DFT results

With revPBE, we obtain for Rb3Nb2AsSe11 (Cc) an average volume per atom of 35 Å³/atom. In experiments on it, the volume is 29.12 Å³/atom (diffraction).

Calculations on hexacarbonylchromium (CrC6O6) (Pnma, no. 62) with HSE06+D3 (remark: D3 may have made this false) yield a computed minimum vertical gap between the valence and conduction bands of 4.81 eV.

With HSE06 hybrid DFT, we obtain for palladium (Pd) an average volume per atom of 15 Å³/atom. Measurements on Pd (Fm-3m) find a volume of 14.75 Å³/atom (diffraction).

With r2SCAN meta-GGA, we obtain for AlB2-type TaB2 (P6/mmm) an isotropic modulus of rigidity of 206 GPa, an isotropic Young's modulus of 507 GPa, an isotropic transverse contraction ratio of 0.234, a stiffness matrix element C11 of 624 GPa, a stiffness matrix element C12 of 147 GPa and a stiffness matrix element C13 of 218 GPa. In experiments on TaB2 (P6/mmm), the shear modulus is 228 GPa (powder) and the Young's modulus is 550 GPa.

With DFT (PBEsol), we obtain for ZrO2 (P42/nmc) an average volume per atom of 11 Å³/atom. Measurements on ZrO2 (P42/nmc) find a volume of 11.16 Å³/atom (diffraction).

Calculations on chromic sulfate (Cr2(SO4)3) (R-3, no. 148) with DFT (PBE) yield a lattice parameter along the a axis of 8.245 angstrom and a unit cell dimension c of 22.289 angstrom. In experiments on Cr2(SO4)3 (R-3), a = 8.124, c = 21.944 Å (diffraction).

With PBE0, we obtain for ZnWO4 (P2/c) (remark: without LO-TO splitting) a highest phonon wavenumber at q = 0 (without LO–TO splitting) of 929 cm^-1. In the lab, it shows a highest zone-centre phonon of 906.9 cm⁻¹ (Raman scattering).

With DFT-LDA, we obtain for Nb5Si3 (I4/mcm) a lattice parameter along the a axis of 6.512 angstrom and a unit cell dimension c of 11.732 angstrom. When it is measured, a = 10.018, c = 5.072 Å (W5Si3 type).